C17H10N5O8Se4 (No. 2) by HSE06+D3(BJ) (remark: doubtful: the cell isn't fully relaxed) -> cell volume per atom 12 Å³/atom
PbZnTe2 (R-3m), at 0.5 GPa by SevenNet-0 (machine-learned potential) -> cell volume per atom 29 Å³/atom
Sr2SH2 (No. 139) by HSE06 -> cell volume per atom 19 Å³/atom
CaPdAs (No. 187) by HSE06 -> cell volume per atom 22 Å³/atom
C2H8N2 (P21/c) by r2SCAN+D4 -> cell volume per atom 7 Å³/atom [measured: volume 7.48 Å³/atom (296 K, diffraction)]
Pt8Al (No. 139), -3% uniaxial strain along [001] by PBEsol -> cell volume per atom 15 Å³/atom
C16H11BrO (No. 14) by PET-OMat-S+D3(BJ) (machine-learned potential) -> cell volume per atom 10 Å³/atom [measured: volume 10.64 Å³/atom (153 K, diffraction)]
W4Mo3 (No. 166), +2.4% biaxial strain in the (0001) plane by PBEsol -> cell volume per atom 16 Å³/atom